DFT results

## γ-Si3N4 (Fd-3m)
MS2 results
volume: 8.2 Å³ per atom
lab value: Si3N4 (P63/m): volume 10.39 Å³/atom (200 K, diffraction)

## monoclinic SnGeSi10 (Cm), biaxial ε∥ = -2%, (100) plane
PBE results
volume: 21.0 Å³ per atom

## trigonal LiAgGa2Si2 (P-3m1), at 6 GPa
PBEsol results
density of states within about 0.2 eV of the Fermi level: 0.236 states/eV per atom

## rhombohedral HfSnO4 (R-3m)
PBE results
calculated band gap: 1.75 eV

## tetragonal ordered Hf0.5Zr0.5SiO4 (I-4m2), +3% equibiaxial strain in (001), other strain components zero
LDA results
remark: without LO-TO splitting
top optical phonon: 961 cm⁻¹
lab value: unstrained Hf0.5Zr0.5SiO4 (alloy, I41/amd): highest zone-centre phonon 1014 cm⁻¹ (Raman spectroscopy)

## monoclinic CoAu2Cu (C2/m)
WC results
net moment: 0.43 μB per atom

## RbCr2F7 (P2/m)
PBE+U results
net moment: 0.00 μB per atom

## tetragonal MnFe (P4/mmm), ε_[001] = +1.6%, uniaxial
MEAM (force field) results
energy relative to the unstrained cell: 0.732 meV/atom
uniaxial stress, positive in tension: 1.249 GPa

## cubic AgMo7 (Im-3m)
PBEsol results
density of states within about 0.2 eV of the Fermi level: 0.888 states/eV per atom

## tetragonal ordered CdSe0.5Te0.5 (P-4m2)
PBE+D3(BJ) results
remark: doubtful: it includes the strain energy of another functional's geometry
energy relative to the P-3m1 structure: -70.72 meV/atom

## orthorhombic Ti2Au3In3 (Amm2)
PBEsol results
volume: 18.2 Å³ per atom

## trigonal TiPtSe4 (P-3m1)
GFN1-xTB (tight binding) results
remark: doubtful: it relaxed to a cell whose proportions differ from the given one's by over 8%
volume: 18.9 Å³ per atom